Calculated properties

| Crystal | Space group | Case | Theory | Remark | Result | experimental value |
|---|---|---|---|---|---|---|
| monoclinic Li<sub>3</sub>H<sub>3</sub>I<sub>2</sub>ClBr<sub>3</sub> | Cm | - | PBEsol | without LO-TO splitting | ω<sub>max</sub>(Γ) 2383 cm⁻¹ | - |
| tetragonal CsRbSr<sub>2</sub>P<sub>2</sub> | P4mm | - | PBEsol | - | heat of formation -0.72 eV per atom | - |
| cubic VPt<sub>3</sub> | Pm-3m | -1% axial strain in the [111] direction | r2SCAN+SOC | doubtful | net magnetic moment μ 0.34 μB per atom | unstrained VPt3 (Pm-3m): saturation moment per atom 0.025 μB (4.2 K, high-field magnetization to 150 kOe) |
| tetragonal Ni<sub>2</sub>B | I4/mcm | at a pressure of 6 GPa | PET-MAD-S 1.6 (machine-learned potential) | - | volume 8.4 Å³/atom | Ni2B (I4/mcm) at ambient pressure: volume 8.82 Å³/atom (diffraction) |
| rock salt AlN | - | at a pressure of 10 GPa | PBEsol | - | calculated electronic band gap 4.78 eV | AlN (phase not stated) at ambient pressure: band gap 6.2 eV (298 K, second group's measurement, ±0.1 eV, optical absorption) |
| hexagonal LiBeP | P6<sub>3</sub>/mmc | - | PBEsol | - | hole effective mass (harmonic mean over directions) 0.463 m_0; polycrystalline shear modulus in the Voigt-Reuss-Hill approximation 46.18 GPa; modulus of elasticity (Hill average) 109.4 GPa; second-order elastic constant C<sub>11</sub> 220.4 GPa; second-order elastic constant C<sub>12</sub> 54.74 GPa | - |
| GaN | - | +2.4% axial strain in the [1-100] direction | GFN1-xTB (tight binding) | - | volume 13.1 Å³/atom | unstrained GaN (P63mc): volume 11.52 Å³/atom (diffraction) |
| tetragonal ScPdGa<sub>5</sub> | P4/mmm | - | MS1 | - | volume 17.2 Å³/atom | - |
| Fe2AlSi | P4/mmm | -3.6% biaxial strain in the (100) plane | HSE06 | - | DOS within ~0.2 eV of E<sub>F</sub> 0.255 states/eV per atom; mean Fermi speed 6.346 10⁵ m/s; E<sub>strained</sub> − E<sub>unstrained</sub> 47.85 meV/atom; average of the two in-plane principal stresses (tension taken as positive) -21.14 GPa | - |
| epsilon-InSe | - | at a pressure of 2 GPa | r2SCAN+D3(BJ) | - | volume 27.8 Å³/atom | - |
| orthorhombic LaTaO<sub>4</sub> | - | -1% axial strain in the [010] direction | PBEsol | - | calculated lowest direct band-gap energy E<sub>dir</sub> 3.392 eV | - |
| rhombohedral Pd<sub>3</sub>B<sub>2</sub> | R-3c | - | PET-OMAD-S (machine-learned potential) | - | polycrystalline shear modulus in the Voigt-Reuss-Hill approximation 66.99 GPa; modulus of elasticity (Hill average) 181.9 GPa; second-order elastic constant C<sub>11</sub> 294.4 GPa; second-order elastic constant C<sub>12</sub> 138.3 GPa; second-order elastic constant C<sub>13</sub> 198.0 GPa; second-order elastic constant C<sub>33</sub> 260.7 GPa | - |